First-principles data

In the lab, LaF3 (P63/mmc) shows a volume of 13.70 Å³/atom (diffraction). With the RPA on the volume (on PBE's orbitals), we obtain for lanthanum fluoride in P6_3/mmc a volume in the random-phase approximation of 13.73 Å³ per atom. With r²SCAN, we obtain for cesium hexafluorocobaltate(IV) in I4/mmm a ΔEf of -2.6 eV per atom. With HSE06, we obtain for Rb2CaCl4 in I4/mmm a computed Eg (direct) of 6.40 eV. Experiment gives Fe3O4 (magnetite, α, Fd-3m) a formation enthalpy of -1118.4 kJ/mol (298 K). Calculations on iron(II,III) oxide in Pmma with r2SCAN+U yield a ΔEf of -1.6 eV per atom. Calculations on Lu2CI2 in R-3m with rev-vdW-DF2 yield a ΔEf of -1.0 eV per atom. Calculations on Ba2Mn4As2Te3 in I4/mmm with r2SCAN+rVV10 yield a maximum atomic magnetic moment μ_max of 3.99 μB, a magnetization of 0.00 T and a min(E_non-FM) − EFM of -428 meV per magnetic atom. Calculations on Mn2O(SO4) in C2/m with r2SCAN+U yield a net magnetic moment μ of 0.0 Bohr magnetons per atom. Experimentally, LiGaS2 (Pna21) has a volume of 19.90 Å³/atom (diffraction). With r²SCAN, we obtain for lithium thiogallate in I-42d an atomic volume of 20 Å³ per atom. Calculations on CaMnO2 in Pmmn with r2SCAN+U yield a maximum atomic magnetic moment μ_max of 4.25 μB, a magnetization of 0.00 T and a min(E_non-FM) − EFM of -22 meV per magnetic atom. Calculations on ZnFe3O2(PO4)2 in P21/c with r2SCAN+U yield a density of 4.26 g/cc and a decomposition energy ΔEd (compound minus competing phases) of 6 meV per atom. Calculations on InGeTe3 in P-31m with HSE06 yield a computed Eg (direct) of 1.30 eV. With r2SCAN+rVV10, we obtain for 1T-tungsten ditelluride in P-3m1 a net magnetic moment μ of 0.0 Bohr magnetons per atom. Calculations on mercurous nitrite in P2_1/c with r2SCAN+rVV10 yield an atomic volume of 16 Å³ per atom. With r2SCAN+U, we obtain for MgNiO(OH)F in P3m1 a maximum atomic magnetic moment μ_max of 1.68 μB and a magnetization of 0.00 T. With PBE, we obtain for CrSbS8 in P1 a ΔEf of -0.2 eV per atom. As measured, PbO (P4/nmm) has a smallest direct gap of 2.84 eV (300 K, optical absorption). With HSE06, we obtain for lead(II) oxide in I4/mmm a computed Eg (direct) of 2.64 eV. Calculations on LiAlSiO4 in C2221 with r²SCAN yield a computed bandgap of 5.8 eV. In experiments on VO(OH) (montroseite, Pnma), the density is 4 g/cm³. With r2SCAN+U+rVV10, we obtain for vanadium oxyhydroxide in P-1 a density of 3.82 g/cc and a decomposition energy ΔEd (compound minus competing phases) of 41 meV per atom. Calculations on Ni3MnO4 in I4/mmm with r2SCAN+U yield a ΔEf of -1.4 eV per atom. With r²SCAN, we obtain for ScCu2Si2 in I4/mmm a density of 5.23 g/cc, a decomposition energy ΔEd (compound minus competing phases) of -37 meV per atom, a cohesive energy of 4.76 eV per atom and a DOS(EF) of 0.20 per eV per atom. With r²SCAN, we obtain for LiCaNiF6 in C2/c a ΔEf of -3.0 eV per atom. With r2SCAN+rVV10, we obtain for Rb3Zn6Ge2Sb4 in I4/mmm a ΔEf of -0.2 eV per atom. With r2SCAN+rVV10, we obtain for NaOH·4H2O in Amm2 a ΔEf of -1.1 eV per atom. With r2SCAN+rVV10, we obtain for ordered Mg0.5Hg0.5Te in I-42d an atomic volume of 34 Å³ per atom. With r²SCAN, we obtain for CeNb3O9 in Pmmm (remark: the magnetic order is undecided) a net magnetic moment μ of 0.0 Bohr magnetons per atom. With r2SCAN+rVV10, we obtain for LuOF in P42/mmc a density of 9.51 g/cc, a decomposition energy ΔEd (compound minus competing phases) of 74 meV per atom and a cohesive energy of 6.90 eV per atom. With r²SCAN, we obtain for Sr3Ga2As4 in C2/c a ΔEf of -1.1 eV per atom. Calculations on NaCuFe2O4 in P-3m1 (element: Fe) with PBEsol+U+V (U and V by linear response) yield a largest atomic magnetic moment from PBEsol+U+V of 3.95 μB. Calculations on Li3Co2(PO4)(P2O7) in P1 (element: Li) with r²SCAN yield an energy relative to competing phases after complete removal of lithium of 54 meV per atom. Calculations on Cs2Ba9Se9 in I4/mmm with r²SCAN yield a net magnetic moment μ of 0.0 Bohr magnetons per atom. With PBE0, we obtain for Na4Fe2BeAs4 in I-42m an Eg (PBE0) of 1.66 eV. Calculations on sulfuryl chloride in Fdd2 with r2SCAN+D4 yield an atomic volume of 21 Å³ per atom.